With MACE-MPA-0 (machine-learned potential), we obtain for monoclinic Ag<sub>2</sub>Ba<sub>2</sub>InS<sub>2</sub>Se<sub>4</sub>Y in C2/m, no. 12 (under uniaxial strain of +0.75% in the [100] direction) a volume per atom of 26.5 Å³ per atom.

With PBEsol, we obtain for rhombohedral TlSbTe<sub>2</sub> (thallium antimony ditelluride) in R3m, no. 160 a volume per atom of 32.9 Å³ per atom. In the lab, TlSbTe2 (R-3m) shows a volume of 32.93 Å³/atom (diffraction).

With HSE06, we obtain for cubic Rh<sub>7</sub>Ti in Fm-3m, no. 225 a volume per atom of 13.6 Å³ per atom.

Calculations on tetragonal AuNb<sub>8</sub> in I4/mmm, no. 139 with r2SCAN yield a volume per atom of 17.9 Å³ per atom.

Calculations on tetragonal CS<sub>2</sub> (carbon bisulfide) in P4<sub>2</sub>/mnm, no. 136 (P = 2 GPa) with LDA yield a volume per atom of 19.7 Å³ per atom.

Calculations on Sr2CuAuIn4 in Amm2 with r2SCAN yield a volume per atom of 25.2 Å³ per atom.

Calculations on tetragonal CdLa<sub>2</sub>O<sub>2</sub>PdSb<sub>2</sub> in P-4m2, no. 115 with MACE-MPA-0 (machine-learned potential) yield a volume per atom of 21.7 Å³ per atom.

Calculations on trigonal Yb<sub>2</sub>O<sub>2</sub>S (ytterbium oxysulfide) in P-3m1, no. 164 (P = 3 GPa) with r2SCAN-L yield a volume per atom of 15.0 Å³ per atom.

With PBEsol, we obtain for trigonal In<sub>3</sub>Ni<sub>2</sub> in P-3m1, no. 164 a volume per atom of 17.3 Å³ per atom. Experimentally, In3Ni2 (P-3m1) has a volume of 17.65 Å³/atom (diffraction).

Calculations on Nb4WMo3 in P4/mmm with PBEsol yield a volume per atom of 16.3 Å³ per atom.

With r2SCAN, we obtain for Rb₂LiI₃Br₆ in No. 12 a volume per atom of 39.7 Å³ per atom.

With PBEsol, we obtain for trigonal Bi<sub>4</sub>Cd<sub>5</sub>Sr in P-3m1, no. 164 a volume per atom of 30.0 Å³ per atom.

With HSE06+D3(BJ), we obtain for trigonal HfS<sub>8</sub>Sn<sub>2</sub>V in P3m1, no. 156 (non-spin-polarized) a volume per atom of 20.2 Å³ per atom.

With HSE06, we obtain for monoclinic Ge<sub>5</sub>NbSiTi<sub>2</sub> in C2, no. 5 (P = 4 GPa) a volume per atom of 15.0 Å³ per atom.

With r2SCAN, we obtain for monoclinic AgKPRb in P2<sub>1</sub>/m, no. 11 a volume per atom of 29.7 Å³ per atom.

Calculations on hexagonal AgNiSr<sub>2</sub> in P6<sub>3</sub>/mmc, no. 194 with r2SCAN+rVV10 yield a volume per atom of 32.3 Å³ per atom.